DFT results

monoclinic CuZn3Fe8O16 (space group C2, monoclinic) by r2SCAN+U (remark: the magnetic order is undecided) -> largest site-resolved magnetic moment 4.01 μB, μ_0M_s 1.20 T, E(lowest non-FM order) − E(FM) -70 meV per magnetic atom
tetragonal ThVO4 (space group I41/amd, tetragonal) by DFT-HSE06 -> largest site-resolved magnetic moment 0.72 μB, μ_0M_s 0.00 T, E(lowest non-FM order) − E(FM) -3 meV per magnetic atom
monoclinic MgFeV4O12 (space group P2/m, monoclinic) by r2SCAN+U (remark: the magnetic order is undecided) -> largest site-resolved magnetic moment 3.38 μB, μ_0M_s 0.00 T, E(lowest non-FM order) − E(FM) 0.0 meV per magnetic atom
orthorhombic W3CrPt8 (space group Pmmm, orthorhombic) by DFT-r2SCAN -> largest site-resolved magnetic moment 3.04 μB, μ_0M_s 0.00 T, spin polarization ratio at the Fermi energy (absolute value) 0.00 %, E(lowest non-FM order) − E(FM) -144 meV per magnetic atom
tetragonal AlNb2O6 (space group P42/mnm, tetragonal) by DFT-r2SCAN -> largest site-resolved magnetic moment 0.22 μB, μ_0M_s 0.00 T, E(lowest non-FM order) − E(FM) -5 meV per magnetic atom
trigonal AuGaSiF6 (space group P3, trigonal) by DFT-r2SCAN -> largest site-resolved magnetic moment 0.07 μB, μ_0M_s 0.00 T, spin polarization ratio at the Fermi energy (absolute value) 43 %
FeCoAs (space group F-43m) by DFT-r2SCAN -> largest site-resolved magnetic moment 3.05 μB, μ_0M_s 1.13 T, spin polarization ratio at the Fermi energy (absolute value) 100 %, E(lowest non-FM order) − E(FM) 125 meV per magnetic atom
monoclinic AgCoF5 (space group C2/c, monoclinic) by r2SCAN+U -> largest site-resolved magnetic moment 3.05 μB, μ_0M_s 0.00 T, E(lowest non-FM order) − E(FM) -26 meV per magnetic atom
orthorhombic Co5Ni6Al (space group Pmmm, orthorhombic) by DFT-r2SCAN -> largest site-resolved magnetic moment 2.04 μB, μ_0M_s 1.13 T, spin polarization ratio at the Fermi energy (absolute value) 63 %, E(lowest non-FM order) − E(FM) 9 meV per magnetic atom
rhombohedral Fe2PdAg (space group R-3m, rhombohedral) by DFT-r2SCAN (remark: the magnetic order is undecided) -> largest site-resolved magnetic moment 3.17 μB, μ_0M_s 1.25 T, spin polarization ratio at the Fermi energy (absolute value) 42 %, E(lowest non-FM order) − E(FM) 0.0 meV per magnetic atom
MnAuF3 (space group P21/c) by r2SCAN+U (remark: the magnetic order is undecided) -> largest site-resolved magnetic moment 3.79 μB, μ_0M_s 0.71 T, spin polarization ratio at the Fermi energy (absolute value) 31 %, E(lowest non-FM order) − E(FM) 0.0 meV per magnetic atom
CuSiO3 (space group Cmc21) by r2SCAN+U (remark: the magnetic order is undecided) -> largest site-resolved magnetic moment 0.72 μB, μ_0M_s 0.00 T, E(lowest non-FM order) − E(FM) 0.0 meV per magnetic atom
monoclinic Cu4VO4 (space group C2/m, monoclinic) by r2SCAN+U -> largest site-resolved magnetic moment 1.39 μB, μ_0M_s 0.00 T
orthorhombic ZnNiZrO5 (space group P212121, orthorhombic) by r2SCAN+U -> largest site-resolved magnetic moment 1.09 μB, μ_0M_s 0.14 T, E(lowest non-FM order) − E(FM) 1 meV per magnetic atom
Sn2VO5 (space group C2/c) by r2SCAN+U+rVV10 -> largest site-resolved magnetic moment 1.50 μB, μ_0M_s 0.00 T, E(lowest non-FM order) − E(FM) -3 meV per magnetic atom
CaIr2O5 (space group Pnma) by DFT-r2SCAN (remark: the magnetic order is undecided) -> largest site-resolved magnetic moment 0.32 μB, μ_0M_s 0.00 T, spin polarization ratio at the Fermi energy (absolute value) 0.00 %, E(lowest non-FM order) − E(FM) -1 meV per magnetic atom
monoclinic CoAl2Se4 (space group P21/m, monoclinic) by r2SCAN+rVV10 -> largest site-resolved magnetic moment 2.26 μB, μ_0M_s 0.00 T, E(lowest non-FM order) − E(FM) -116 meV per magnetic atom
triclinic Ni2Sc2O5 (space group P-1, triclinic) by r2SCAN+U -> largest site-resolved magnetic moment 1.68 μB, μ_0M_s 0.00 T, E(lowest non-FM order) − E(FM) -64 meV per magnetic atom
Pt3Cr3Te4 (space group Cmmm) by DFT-r2SCAN -> largest site-resolved magnetic moment 3.84 μB, μ_0M_s 0.26 T, spin polarization ratio at the Fermi energy (absolute value) 1 %, E(lowest non-FM order) − E(FM) -234 meV per magnetic atom
CaIrO4 (space group P2/c) by DFT-HSE06 -> largest site-resolved magnetic moment 0.99 μB, μ_0M_s 0.00 T, E(lowest non-FM order) − E(FM) -125 meV per magnetic atom
orthorhombic Ti3SiO6 (space group Pbcm, orthorhombic) by r2SCAN+U -> largest site-resolved magnetic moment 1.08 μB, μ_0M_s 0.00 T
Y4CoSi2 (space group Pnma) by DFT-r2SCAN -> largest site-resolved magnetic moment 1.03 μB, μ_0M_s 0.00 T, spin polarization ratio at the Fermi energy (absolute value) 0.00 %, E(lowest non-FM order) − E(FM) -12 meV per magnetic atom
tetragonal HfCuAg2 (space group P4mm, tetragonal) by DFT-r2SCAN (remark: the magnetic order is undecided) -> largest site-resolved magnetic moment 0.14 μB, μ_0M_s 0.01 T, spin polarization ratio at the Fermi energy (absolute value) 2 %
trippkeite (copper(II) metaarsenite) by r2SCAN+U+rVV10 -> largest site-resolved magnetic moment 0.72 μB, μ_0M_s 0.12 T, E(lowest non-FM order) − E(FM) 1 meV per magnetic atom [measured: saturation moment per atom 0.15 μB (tetragonal trippkeite (schafarzikite type), 1.85 K, SQUID magnetization)]